Task: estimate the PBEsol+SOC result for cubic ScMn₅ [F4̄3m] (remark: not the ground state).
Answer: density of states within about 0.2 eV of the Fermi level 2.479 states/eV per atom, largest spin moment on one atom 3.825 μB and largest orbital moment on one atom, in size 0.013 μB

Q: What does r2SCAN+D3(BJ) give for cubic HfMo₃N₄ [Pm3̄m] (in the HfTi₃N₄ lattice)?
A: The density of states within about 0.2 eV of the Fermi level is 0.684 states/eV per atom.

Q: What does r²SCAN give for MoPt2-type VNi₂ ((010) biaxial strain, ε = +1.6%)?
A: The lattice constant a is 2.543 Å, the lattice constant b is 3.454 Å, the lattice constant c is 7.657 Å, the density is 8.314 g/cm³, the mean distance to the nearest neighbour is 2.494 Å and the shortest distance from Ni to its first shell of neighbours is 2.492 Å.
Experimentally, VNi2 (Immm) has a = 2.559, b = 3.549, c = 7.641 Å (diffraction, on the paper's own axes).

Task: estimate the HSE06+D3(BJ) result for 1T-VS2 [P-3m1] (+2.25% shear strain between [11-20] and [0001]).
Answer: magnetic moment 0.33 μB/atom